| Crystal | Space group | System | Method | Remark | Theoretical width of the largest electronic gap close to E$_{F}$ [eV] | Theoretical E$_{LUMO}$ − E$_{HOMO}$ [eV] | observed |
|---|---|---|---|---|---|---|---|
| MgCu2SiS4 | Pmn21 | Sb substituting for S (site 2 of 3), 1 in 16 | DFT (PBEsol) | doubtful: the moment doesn't fit the electron count, so bands are partly filled on this k-mesh | 1.067 | 0.000 | undoped MgCu2SiS4 (Pmn21): band gap 3.2 eV (powder, UV/Vis/NIR diffuse reflectance) |
| Al$_{2}$GaP$_{3}$ | P3m1 | neutral point defect $\mathrm{Al_{Ga}}$ (site 1 of 2), supercell size: 48 atoms | HSE06 hybrid DFT | - | 2.389 | 2.389 | - |
| Zr$_{3}$Sn$_{2}$Se$_{8}$ | C2/m | point defect $\mathrm{Li_{Sn}}$, on 1 of 4 sublattice sites | DFT (PBEsol) | - | 0.434 | 0.000 | - |
| In$_{2}$NiGeO$_{6}$ | R3 | - | DFT-LDA | - | 0.616 | 0.616 | - |